Simulation summary

With r2SCAN, we obtain for AuLi$_{5}$O$_{4}$ [C2/m, No. 12] a formation energy from the elements of -1.66 eV atom⁻¹.
Calculations on Mg3WN4 [Fmm2] with HSE06 yield a V/N of 10.4 A^3/atom.
With a Pourbaix diagram (r2SCAN+rVV10, with tabulated energies of ions and oxides), we obtain for Cd$_{3}$Cs$_{2}$Se$_{4}$ [Ibam, No. 72] a maximum percentage of non-O, non-H atoms lost to dissolution or gas evolution at pH 7 from −0.7 to 0.7 V of 100 %, a Pilling–Bedworth ratio for the O-containing solids formed at the material's least stable point from −0.7 to 0.7 V at pH 7 of 0.0 and a highest energy above the Pourbaix hull at pH 7 for potentials from −0.7 to 0.7 V of 0.60 eV atom⁻¹.
Calculations on VAs$_{2}$ [Immm, No. 71] with r2SCAN+rVV10 yield a net spin moment of 0.00 μB per atom.